Computed values

[r²SCAN+rVV10] Tm3N2 (thulium nitride) (P-3m1, #164): bulk modulus = 120 GPa
[optB86b-vdW] rubidium silver bismuth chloride (Rb2AgBiCl6) (Fm-3m, #225): energy of formation = -1.48 eV/atom
[the study of adsorption in HSE06 (starting from r²SCAN+rVV10's structures)] AgCdGaTe3 (C2221), (310) surface: adsorption energy of O by HSE06 = 1.71 eV, adsorption energy of S by HSE06 = 0.61 eV, adsorption energy of O less that of S by HSE06 = 1.102 eV
[the study of doping limits (r²SCAN, against HSE06's band edges)] calcium ferrite-type CaAl2O4 (Pnma): p-type doping limit above the valence-band top = 0.83 eV
[DFT-HSE06] AgAuTe (silver gold telluride) (C2/m, #12): computed band gap = 0.00 eV
[r²SCAN+rVV10] Ge(TeO3)2 (P2_1/c, #14): volume = 14.8 Å³/atom; vs measured: volume 14.81 Å³/atom (293 K, diffraction)
[DFT-r2SCAN] yttrium gallium garnet (Y3Ga5O12): density = 5.79 g/cm³, energy above competing phases = -49 meV/atom, cohesive energy = 5.85 eV/atom; vs measured: density 5.73 g/cm³ (garnet)
[DFT-r2SCAN] (11-20)-oriented Zr5CSb3 surface (P6_3/mcm, #193): work function = 4.17 eV
[DFT-r2SCAN] intermetallic LuMg4Ga2 (Cmmm, #65): volume = 21.1 Å³/atom
[r²SCANh] NaInSn2 (P212121): volume = 29.7 Å³/atom
[r²SCAN+rVV10] orthorhombic LaScO3 (Pnma): volume = 13.2 Å³/atom; vs measured: volume 13.31 Å³/atom (diffraction)
[DFT-r2SCAN] CdIn2GeN4 (Pmn2_1, #31): density = 6.81 g/cm³, energy above competing phases = -3 meV/atom, cohesive energy = 3.70 eV/atom
[DFT-r2SCAN] intermetallic ThFe4Co (P-6m2, #187): energy of formation = -0.03 eV/atom
[DFT-r2SCAN] Ni2Sn (P63/mmc), interstitial Br: volume that one added Br atom takes up = 45.0 Å³, change of the cell's net moment with one Br atom added = 0.00 μB
[the study of a defect (r²SCAN, against HSE06's band edges)] GaGeO3 (P-31m), V on Ga's site: defect's formation energy in mid-gap, under the growth that favours it = 0.15 eV
[r²SCAN+D4] YSb24As7S48 (Cm, #8), non-spin-polarized: energy of formation = -0.33 eV/atom